Within PET-OMAD-S (machine-learned potential), V2MoPd in P4/mmm (remark: without LO-TO splitting) is found to have a highest-frequency Γ mode without LO–TO splitting of 297 cm⁻¹.
The (11-20) face of K<sub>4</sub>BeP<sub>2</sub> in R-3m, #166 (5.5-Å-thick slab) was studied in WC (remark: doubtful: it includes the strain energy of another functional's geometry), where its E<sub>surf</sub> equals 0.3 J/m^2.
A neutral Zr vacancy (next to 1 N) in Zr2Nb2CN in P4mm (24-atom cell, from the pure elements) was studied in LDA (remark: doubtful: it includes the strain energy of another functional's geometry), where its E<sub>form</sub> equals 3.1 eV.
A (010) slab of IrRh<sub>2</sub>In<sub>3</sub> (~13 Å thick ({110} of the parent cubic lattice), outermost In replaced by Ga) was studied in PBEsol, where its mean nearest-neighbour distance equals 2.700 Å, its thickness between the outermost atoms equals 10.80 Å and its distance from a substituted site to the nearest host atom in the film equals 2.685 Å.
The (100) surface of NiAg2Cu4 in I4mm (4.1 Å film) was studied in EAM (force field) (remark: doubtful: the cells may differ in a second way, such as a distortion that only some of them made, so their differences needn't come from the stated change), where its E<sub>surf</sub> equals 1.5 J/m^2.
Within HSE06, the (010) face of Y<sub>7</sub>Pd<sub>2</sub>S<sub>2</sub> in Imm2, #44 (22.3-Å-thick slab) is found to have an electronic density of states near the Fermi level (within about 0.2 eV) of 0.769 states/eV per atom.
Within r²SCAN, the (100) face of FeTi<sub>2</sub>Si<sub>2</sub> in P4/mbm, #127 (6.0-Å-thick slab) (remark: doubtful) is found to have a magnetic moment of 0.3 μB per atom.
A 2D sheet of YInI<sub>6</sub> in C2, #5 (number of layers: 1) was studied in LDA, where its ionization potential (IP) equals 6.7 eV.
Within r²SCAN, the (010) face of Sc<sub>6</sub>ZnAl<sub>5</sub> in Cmmm, #65 (7.1-Å-thick slab) is found to have an E<sub>surf</sub> of 1.4 J/m^2.
Ba<sub>3</sub>SrCa<sub>2</sub> in P4/mmm, #123 was studied in r²SCAN, where its heat of formation equals 0.0 eV per atom.
An Ag-for-Ni substitution (site 2 of 2) in Co<sub>3</sub>Ni<sub>4</sub> in I4/mmm, #139 (Ag doping level: 25%) was studied in PBEsol+DMFT, where its maximum PM-phase persistent d-shell moment equals 1.421 μB and its largest unscreened (instantaneous) d-shell local moment equals 1.788 μB.
A neutral C interstitial in Mn6N in C2/m (28-atom cell) was studied in HSE06, where its electronic density of states near the Fermi level (within about 0.4 eV) equals 0.726 states/eV per atom.
A neutral Ga-site vacancy (site 4 of 6) in Ga<sub>6</sub>Al<sub>2</sub>NP<sub>7</sub> in Pm, #6 (calculated in a cell of 32 atoms) was studied in rMS-RPBEl (remark: doubtful: the moment doesn't fit the electron count, so bands are partly filled on this k-mesh), where its theoretical largest gap near E<sub>F</sub> equals 0.685 eV and its theoretical ε(lowest unoccupied) − ε(highest occupied) equals 0.000 eV.
Se substituting for As in Ga4As3Bi in P-43m (1 in 12) was studied in HSE06, where its theoretical ε(lowest unoccupied) − ε(highest occupied) equals 0.000 eV.
Within PBEsol, HfMoN<sub>2</sub> in Pnma, #62 is found to have an electronic density of states near the Fermi level (within about 0.4 eV) of 0.266 states/eV per atom.
hexagonal La2O2S in P-3m1 was studied in PET-OMat-S (machine-learned potential), where its atomic volume equals 20 Å³ per atom. When it is measured, the volume is 19.70 Å³/atom (diffraction).
CaCo<sub>2</sub>P<sub>2</sub> in P4/nmm, #129 was studied in PBEsol, where its atomic volume equals 13 Å³ per atom.
A (11-20) slab of W<sub>2</sub>Al (~13 Å thick ({110} of the parent cubic lattice), outermost Al replaced by Pt) was studied in SG4, where its electronic density of states near the Fermi level (within about 0.2 eV) equals 0.736 states/eV per atom.
Within r²SCAN, the (010) face of Ba<sub>2</sub>HgPSb in P2<sub>1</sub>/m, #11 (11.7-Å-thick slab) is found to have an E<sub>surf</sub> of 0.7 J/m^2.
A neutral He interstitial defect in TaBi<sub>6</sub>O<sub>12</sub> in R-3, #148 (calculated in a cell of 38 atoms) was studied in r²SCAN (remark: doubtful: the cells may differ in a second way, such as a distortion that only some of them made, so their differences needn't come from the stated change), where its largest atomic shift in the host crystal equals 0.691 Å.
Within PBEsol, the (10-11) face of V<sub>3</sub>Mn<sub>2</sub>Al<sub>2</sub> in R-3m, #166 (7.0-Å-thick slab) is found to have a vacuum work function of 4.4 eV.
A Ta-for-Ti substitution (next to 8 Fe) in Ti<sub>4</sub>Fe<sub>3</sub>Ni in Pmmm, #47 (1 of 16 replaced) was studied in vdW-DF3-opt2 (remark: doubtful: it includes the strain energy of another functional's geometry), where its ΔE<sub>sub</sub> equals 0.6 eV.
The (001) face of HfPtGe in Pnma, #62 (19.1-Å-thick slab) was studied in PBEsol, where its vacuum work function equals 4.3 eV.
The (110) surface of HfFePtAl in F-43m (6.6 Å film) was studied in HSE06, where its theoretical bandgap energy equals 0.0 eV.